{"formula": "Zr2Ti2VN5", "sg": "R-3m", "case": "+1.6% biaxial strain in the (0001) plane, other dimensions held", "xc": "LDA", "density of states within about 0.2 eV of the Fermi energy [states/eV per atom]": 0.502}
{"formula": "V2O5", "sg": "I4/mmm", "case": "at 4 GPa", "xc": "SevenNet-0 (machine-learned potential)", "volume [Å^3/atom]": 15.5, "expt.": "V2O5 (Pmmn) at ambient pressure: volume = 12.65 Å³/atom (diffraction)"}
{"formula": "NiSn8Y4", "sg": "Pmm2", "xc": "GGA-PBE", "formation enthalpy [eV atom⁻¹]": -0.58}
{"formula": "AsMgNa", "sg": "P4/nmm", "xc": "SevenNet-0+D3(BJ) (machine-learned potential)", "remark": "without LO-TO splitting", "highest-frequency Γ mode without LO–TO splitting [cm-1]": 287}
{"formula": "karrooite (MgTi2O5)", "sg": "Cmcm", "case": "+2% biaxial strain in the (100) plane, other dimensions held", "xc": "GFN1-xTB (tight binding)", "directional harmonic mean hole mass ⟨1/mh*⟩⁻¹ [m₀]": 0.751, "ΔE vs. the undeformed cell [meV per atom]": 5.531, "average in-plane normal stress (+ tensile, − compressive) [GPa]": 4.259}
{"formula": "Ge3Si5", "sg": "R3m", "xc": "GFN1-xTB (tight binding)", "volume [Å^3/atom]": 22.8}
{"formula": "molybdenum ditelluride", "case": "free-standing 2D crystal", "xc": "HSE06@PBE", "electron affinity (EA) [eV]": 3.27}
{"formula": "FeMn2Ni4Pt", "sg": "Pmm2", "xc": "GGA-PBEsol", "density of states within about 0.2 eV of the Fermi energy [states/eV per atom]": 1.186, "spin polarization near EF [%]": 20.87, "maximum local spin moment [Bohr magnetons]": 3.118}
{"formula": "ScZr3", "sg": "Pm-3m", "case": "+1.12% [110]/[001] shear strain", "xc": "GGA-PBE", "mean nearest-neighbor separation [Å]": 3.191, "minimum distance from Sc to its nearest neighbors [Å]": 3.191, "longest Sc–X distance (X = first-shell neighbor) [Å]": 3.217}
{"formula": "Cd6S3Se2Te", "sg": "Cm", "case": "+1% (001) biaxial strain", "xc": "r2SCAN+D4", "electron band mass [m₀]": 0.12}
{"formula": "AlAs4Ga2In", "sg": "Cm", "xc": "SevenNet-0 (machine-learned potential)", "volume [Å^3/atom]": 25.2}
{"formula": "Hf3S3Se5Zr", "sg": "P3m1", "case": "+3.6% (0001) biaxial strain", "xc": "HSE06@PBE", "calculated energy band gap [eV]": 1.35}